Simulation summary

CsBrClF (P63mc) by HSE → computed band-gap energy 4.31 eV
hcp Sn (P63/mmc), (11-20) surface, 6.7 Å film by HSE → computed band-gap energy 0.00 eV; vs experimental value: bulk Sn (Fd-3m): band gap = 0 eV (at an unstated temperature)
SnSe$_3$ (P2$_1$/m) by rMS-RPBEl (remark: doubtful: it relaxed to a cell whose proportions differ from the given one's by over 8%) → computed band-gap energy 0.21 eV
InZnVF6 (P312), (11-20) surface, 5.3 Å film by PBEsol+DMFT → computed band-gap energy 1.66 eV
PtSe2 (R-3m), sheet, 1 layer by HSEsol → computed band-gap energy 1.92 eV; vs experimental value: PtSe2 (1T monolayer, P-3m1): band gap = 1.79 eV (monolayer, film, scanning tunneling spectroscopy)
MgZr$_3$N$_4$ (I4/mmm) by vdW-DF3-opt1 → computed band-gap energy 0.00 eV
hexagonal YH$_3$O$_3$, (0001) surface plane, d$_{slab}$ = 3.5 Å by GGA-PBEsol → computed band-gap energy 4.50 eV
Ba$_2$YS$_3$, (10-10) film, approximately 14 Å thick, indexed in the ordered unit cell, with Ca on the outermost Ba sites by HSE → computed band-gap energy 0.00 eV
InAl$_4$As$_3$Sb$_2$ (Imm2), (010) surface plane, d$_{slab}$ = 8.4 Å by SCAN → computed band-gap energy 0.99 eV
YTaN$_2$ (Pnma) by HSE → computed band-gap energy 0.00 eV
SrLa2Cu6 (P6/mmm) by HSEsol → computed band-gap energy 0.00 eV
V2Pt (I4/mmm), (110) surface, 9.3 Å film by HSE12 → computed band-gap energy 0.00 eV
Ga2AlP3 (C2), (100) surface, 5.8 Å film by r²SCAN → computed band-gap energy 0.79 eV
Y$_3$Ag$_3$Si$_2$Ge (P$\bar{6}$2m) by HSE → computed band-gap energy 0.00 eV
BaPt$_3$ (R$\bar{3}$m), (10$\bar{1}$0) surface plane, d$_{slab}$ = 6.6 Å by DFT-LDA → computed band-gap energy 0.00 eV
Hf$_3$Cr$_3$AsP$_2$ (P$\bar{6}$2m) by HSE → computed band-gap energy 0.00 eV
TlAlPo$_2$ (I4/mcm) by DFT-LDA → computed band-gap energy 0.00 eV
Sc$_4$AgZn (P4/mmm) by BLYP → computed band-gap energy 0.00 eV
CoPd$_4$ (C2/m) by HISS → computed band-gap energy 0.00 eV
Rb$_2$CdSnTe$_4$ (I$\bar{4}$2m) by HSE → computed band-gap energy 1.67 eV
Zn$_4$SSe$_3$ (Cm) by HLE17 → computed band-gap energy 2.42 eV
Ti$_6$W$_3$Co$_2$Ni (Cmmm) by GGA-PBEsol → computed band-gap energy 0.00 eV
MgLa2Co2 (C2/m), (100) surface, 8.7 Å film by HSE → computed band-gap energy 0.00 eV
YSc$_2$Ir$_3$ (P4/mmm) by HSE → computed band-gap energy 0.00 eV
BiSb$_3$S$_2$Se$_2$Te$_2$ (Pm) by HSE06+D3 → computed band-gap energy 0.46 eV
Ti$_5$Ru$_4$Ga (P4/mmm), (110) surface plane, d$_{slab}$ = 6.5 Å by r²SCAN → computed band-gap energy 0.00 eV
half-Heusler LiZnAs (F$\bar{4}$3m), (110) surface plane, d$_{slab}$ = 16.6 Å by GGA-PBEsol → computed band-gap energy 0.79 eV; vs experimental value: bulk LiZnAs (F-43m): band gap = 1.51 eV
Nb$_{10}$CuRh (C2/m) by r²SCAN → computed band-gap energy 0.00 eV
Na2CaMgBr6 (R3) by evGW0@r2SCAN → computed band-gap energy 7.11 eV
HfLi$_2$Au$_2$Hg (Cm) by GGA-PBEsol → computed band-gap energy 0.00 eV
Ca$_3$SnSe$_4$ (P4/mmm), (110) surface plane, d$_{slab}$ = 14.7 Å by HSE → computed band-gap energy 1.12 eV
Cs2KRbTe6 (Cm) by HSE → computed band-gap energy 1.31 eV